{"compound": "chalcopyrite MgP2Sn", "method": "r2SCAN meta-GGA", "volume [Å3/atom]": 25.0}
{"compound": "Pt3Sc2Zn", "space_group": "Cmmm", "method": "r2SCAN meta-GGA", "calculated energy gap [eV]": 0.00}
{"compound": "HfN2Ni", "space_group": "P4/mmm", "method": "r2SCAN meta-GGA", "ρ [g/cm^3]": 10.47, "cohesive energy (E_coh) [eV atom⁻¹]": 6.14, "density of states at the Fermi level [per eV per atom]": 0.225}
{"compound": "BaSnTe4Tl2", "space_group": "I-42m", "method": "HSE06 with spin-orbit coupling", "bandgap calculated using HSE06 with SOC [eV]": 0.69, "signed inversion gap at the HSE06 level (positive if normal, negative if inverted) [eV]": 1.18}
{"compound": "Al9Mn8Si7", "space_group": "P4mm", "method": "r2SCAN meta-GGA", "volume [Å3/atom]": 12.1}
{"compound": "FeLu2MnO6", "space_group": "P21/c", "method": "r2SCAN meta-GGA", "volume [Å3/atom]": 10.9}
{"compound": "zirconium trisulfide (ZrS3)", "space_group": "P21/m", "method": "r2SCAN meta-GGA", "heat of formation [eV atom⁻¹]": -1.42, "experiment": "formation enthalpy = -619.8 kJ/mol, or -1.606 eV/atom (powder, assessed value from Chemical Thermodynamics of Zirconium)"}
{"compound": "Sr2Co2O5", "space_group": "Pnma", "method": "a study of an altermagnet's splitting in HSE06 (with r²SCAN+U's k-mesh correction)", "remark": "from a coarse k-mesh", "mean AM spin splitting at the HSE06 level [eV]": 0.015}
{"compound": "F6RhTl2", "space_group": "I4/mmm", "method": "r2SCAN meta-GGA", "ρ [g/cm^3]": 6.70, "decomposition energy (negative if stable) [meV/atom]": 19, "cohesive energy (E_coh) [eV atom⁻¹]": 3.57}
{"compound": "InNSe2Th", "space_group": "P21/m", "method": "r2SCAN meta-GGA", "volume [Å3/atom]": 23.1}
{"compound": "CsLiMn2As2", "space_group": "P4mm", "method": "r²SCAN+rVV10", "largest local moment [μB]": 3.87, "saturation magnetic polarisation J_s [T]": 0.00, "E(lowest non-FM order) − E(FM) [meV per magnetic atom]": -442}
{"compound": "CuO3Y", "space_group": "R3m", "method": "r2SCAN meta-GGA", "volume [Å3/atom]": 12.2}
{"compound": "P4Ru6Sc", "space_group": "P-6m2", "method": "r2SCAN meta-GGA", "magnetic moment per atom [μB/atom]": 0.00}
{"compound": "Be2CuMn", "space_group": "Fm-3m", "method": "r2SCAN meta-GGA", "ρ [g/cm^3]": 5.57, "cohesive energy (E_coh) [eV atom⁻¹]": 3.76, "density of states at the Fermi level [per eV per atom]": 0.344}
{"compound": "B6Ga5O18Sc", "space_group": "P-1", "method": "r2SCAN meta-GGA", "magnetic moment per atom [μB/atom]": 0.00}
{"compound": "B8LuTa2V", "space_group": "P6/mmm", "method": "r2SCAN meta-GGA", "shear elastic modulus [GPa]": 242, "elastic modulus [GPa]": 560}
{"compound": "Na2LiAuO2", "space_group": "Fmmm", "method": "r2SCAN meta-GGA", "high-frequency dielectric constant ε_∞ (r2SCAN)": 3.45}
{"compound": "AlF6LiRb2", "space_group": "P-3m1", "method": "r²SCAN0", "calculated energy gap [eV]": 10.86}
{"compound": "Al4Nb", "space_group": "Cmcm", "method": "r2SCAN meta-GGA", "heat of formation [eV atom⁻¹]": -0.28}
{"compound": "KO6Pt2", "space_group": "P-31m", "method": "r2SCAN meta-GGA", "largest local moment [μB]": 0.44, "saturation magnetic polarisation J_s [T]": 0.25, "magnitude of the spin polarization at the Fermi level [%]": 90, "E(lowest non-FM order) − E(FM) [meV per magnetic atom]": 0.0}
{"compound": "MoOsSi", "space_group": "Pnma", "method": "r2SCAN meta-GGA", "K_0 [GPa]": 263}
{"compound": "Sillén-type BaBiO2Br", "space_group": "Cmcm", "method": "r²SCAN+rVV10", "volume [Å3/atom]": 22.7}
{"compound": "BiThTe", "space_group": "I4/mmm", "method": "DFT (PBE)", "ρ [g/cm^3]": 10.01, "decomposition energy (negative if stable) [meV/atom]": 27, "cohesive energy (E_coh) [eV atom⁻¹]": 4.62, "density of states at the Fermi level [per eV per atom]": 0.57}
{"compound": "B2CoTa", "space_group": "Pnma", "method": "DFT (PBE)", "ρ [g/cm^3]": 11.34, "cohesive energy (E_coh) [eV atom⁻¹]": 7.07, "density of states at the Fermi level [per eV per atom]": 0.35}
{"compound": "Pd3P", "space_group": "Pnma", "method": "DFT (PBE)", "heat of formation [eV atom⁻¹]": -0.49}
{"compound": "FeLa2NiO6", "space_group": "C2/m", "method": "PBE+U", "magnetic moment per atom [μB/atom]": 0.00}
{"compound": "CsCuSe3Zr", "space_group": "Cmcm", "method": "HSE06 hybrid DFT", "calculated smallest direct gap [eV]": 1.01}
{"compound": "B5CSc2Ti2", "space_group": "R-3m", "method": "r2SCAN meta-GGA", "ρ [g/cm^3]": 4.03, "cohesive energy (E_coh) [eV atom⁻¹]": 6.53, "density of states at the Fermi level [per eV per atom]": 0.256}
{"compound": "ClLi9Mn2P4", "space_group": "I4/m", "method": "r²SCAN+rVV10", "magnetic moment per atom [μB/atom]": 0.00}
{"compound": "Cs4Pd3Pt2", "space_group": "P63/mmc", "method": "r2SCAN meta-GGA", "magnetic moment per atom [μB/atom]": 0.21}
{"compound": "silver copper sulfide (AgCuS)", "space_group": "Cmcm", "method": "r²SCAN+rVV10", "heat of formation [eV atom⁻¹]": -0.16}
{"compound": "SrV2Sb2", "space_group": "I4/mmm", "method": "r2SCAN meta-GGA", "ρ [g/cm^3]": 5.73, "decomposition energy (negative if stable) [meV/atom]": 135, "cohesive energy (E_coh) [eV atom⁻¹]": 3.74, "density of states at the Fermi level [per eV per atom]": 0.46}